Simulation summary

When rhombohedral titanium trifluoride is calculated with DFT (PBEsol), the cell volume per atom is 14.8 Å³ per atom. In experiments on TiF3 (R-3c), the volume is 14.53 Å³/atom (diffraction).
We ran revPBE on altaite (lead telluride) and found that its cell volume per atom is 36.4 Å³ per atom. Measurements on it find a volume of 33.61 Å³/atom (298 K, diffraction).
We ran HSEsol on GdNi (Cmcm) and found that its cell volume per atom is 19.7 Å³ per atom. In the lab, GdNi (Cmcm) shows a volume of 20.66 Å³/atom (diffraction).
We ran r2SCAN-L on Ag$_2$Nb(S$_2$)(P$_2$S$_6$) (No. 62) and found that its cell volume per atom is 21.7 Å³ per atom. As measured, Ag2Nb(S2)(P2S6) (Pnma) has a volume of 20.92 Å³/atom (diffraction).
When Pb4V2O4(Se2O5)(SeO3)4 (Fdd2) is calculated with vdW-DF2, the cell volume per atom is 16.5 Å³ per atom. When Pb4V2O4(Se2O5)(SeO3)4 (Fdd2) is measured, the volume is 15.07 Å³/atom (296 K, diffraction).
We ran PET-OMat (a learned potential that was trained on PBE), at its own relaxed structure and not DFT's on tetragonal Heusler Rh$_2$FeSn and found that its cell volume per atom is 15.2 Å³ per atom.
When L12 Pd3Sn (Pm-3m) is calculated with r2SCAN meta-GGA, the cell volume per atom is 16.1 Å³ per atom. In experiments on it, the volume is 15.71 Å³/atom (diffraction).
When fcc copper is calculated with BEEF-vdW, the cell volume per atom is 12.4 Å³ per atom. Experimentally, it has a volume of 11.50 Å³/atom (diffraction).
We ran PET-OMat (a learned potential that was trained on PBE), at its own relaxed structure and not DFT's on LaPt (No. 63) and found that its cell volume per atom is 25.5 Å³ per atom.
We ran r2SCAN meta-GGA on chalcostibite copper antimony disulfide and found that its cell volume per atom is 21.0 Å³ per atom. Measurements on it find a volume of 20.70 Å³/atom (diffraction).
When monoclinic copper(II) fluoride is calculated with MACE-MPA-0 (a learned potential that was trained on PBE), at its own relaxed structure and not DFT's, the cell volume per atom is 12.3 Å³ per atom. In experiments on it, the volume is 11.45 Å³/atom (diffraction).
When Ag$_7$AsS$_6$ (No. 198) is calculated with r2SCAN meta-GGA, the cell volume per atom is 20.7 Å³ per atom. Experiment gives Ag7AsS6 (P213) a volume of 20.52 Å³/atom (diffraction).
When indium(III) bromide (No. 12) is calculated with revPBE (remark: it relaxed far from the starting structure), the cell volume per atom is 46.9 Å³ per atom. Measurements on InBr3 (C2/m) find a volume of 30.33 Å³/atom (diffraction).
We ran PBE0 on orthorhombic cesium lead bromide and found that its cell volume per atom is 41.1 Å³ per atom. In the lab, it shows a volume of 39.83 Å³/atom (diffraction).
We ran LAK on tetragonal Mo5Si3 (I4/mcm) and found that its cell volume per atom is 14.6 Å³ per atom. In experiments on Mo5Si3 (I4/mcm), the volume is 14.17 Å³/atom (diffraction).
When Sm2O3 (C2/m) is calculated with r2SCAN+D3, the cell volume per atom is 14.8 Å³ per atom. When it is measured, the volume is 14.97 Å³/atom (diffraction).
We ran HSEsol on cesium triborate (No. 19) and found that its cell volume per atom is 13.4 Å³ per atom. When it is measured, the volume is 13.49 Å³/atom (diffraction).
When inverse Heusler Fe$_2$CoSi (No. 216) is calculated with r2SCAN meta-GGA, the cell volume per atom is 10.8 Å³ per atom.
We ran RPBE on PdPb$_2$ (No. 140) and found that its cell volume per atom is 25.3 Å³ per atom. When it is measured, the volume is 22.95 Å³/atom (diffraction).
We ran PBE0 on β-lead dioxide and found that its cell volume per atom is 13.8 Å³ per atom. Measurements on it find a volume of 13.88 Å³/atom (diffraction).
We ran vdW-DF2 on indium(I) iodide (No. 63) and found that its cell volume per atom is 45.2 Å³ per atom. As measured, it has a volume of 37.20 Å³/atom (diffraction).
When Tl2Cu2SnS4 (Ibam) is calculated with revPBE+D3 (remark: D3 may have made this false), the cell volume per atom is 23.7 Å³ per atom. Experiment gives it a volume of 22.58 Å³/atom (175 K, diffraction).
We ran HSEsol on LiNO3 (R-3c) and found that its cell volume per atom is 9.3 Å³ per atom.
We ran LAK on Na3MoO4Cl (P4/nmm) and found that its cell volume per atom is 16.0 Å³ per atom. In the lab, it shows a volume of 16.66 Å³/atom (296 K, diffraction).
We ran DFT (PBEsol) on phenakite-type FLiBe and found that its cell volume per atom is 10.9 Å³ per atom. As measured, it has a volume of 10.82 Å³/atom (diffraction).
We ran vdW-DF3-opt2 on ZrIrSn (No. 190) and found that its cell volume per atom is 19.1 Å³ per atom. In the lab, ZrIrSn (P-62m) shows a volume of 18.88 Å³/atom (diffraction).
When lithium perchlorate (No. 62) is calculated with LAK, the cell volume per atom is 11.5 Å³ per atom. As measured, it has a volume of 12.05 Å³/atom (diffraction).
When chalcopyrite ZnSiP2 (I-42d) is calculated with rVV10, the cell volume per atom is 19.5 Å³ per atom.
We ran B3LYP on Rb$_3$Nb$_2$AsSe$_{11}$ (No. 9) and found that its cell volume per atom is 34.3 Å³ per atom. Measurements on it find a volume of 29.12 Å³/atom (diffraction).
We ran B3LYP on C14 Laves phase NbFe2 (P63/mmc) and found that its cell volume per atom is 14.5 Å³ per atom.
We ran MACE-MPA-0 (a learned potential that was trained on PBE), at its own relaxed structure and not DFT's on Heusler Pd$_2$HfIn and found that its cell volume per atom is 17.9 Å³ per atom.
When A15 Ti3Ir (Pm-3n) is calculated with revTPSS, the cell volume per atom is 15.3 Å³ per atom. In experiments on it, the volume is 15.64 Å³/atom (diffraction).